First-principles data

Zr3Cu3PdSi2 (P-62m)
functional: GGA-PBE
DOS near EF (about ±0.4 eV): 0.493 states/eV per atom

PbSeSn4Te4 (I4mm, #107), (110)-oriented surface, t_film = 12.8 Å
functional: PET-MAD-S 1.6 (machine-learned potential)
surface energy: 0.13 J/m²

Al2Ru (I4/mmm, #139), (110)-oriented surface, t_film = 8.9 Å
functional: GGA-PBE
work function φ: 4.42 eV

cubic diamond (carbon)
functional: r²SCAN
polycrystalline longitudinal sound velocity: 18.29 km/s
S-wave velocity of the polycrystalline material: 12.46 km/s
Debye temperature ΘD from the average sound velocity: 2271 K
experiment: longitudinal speed of sound 18.15 km/s (295 K, Voigt-Reuss-Hill average of measured elastic constants), transverse speed of sound 12.3 km/s (diamond, derived from measured elastic constants), Debye temperature 2230 K (diamond)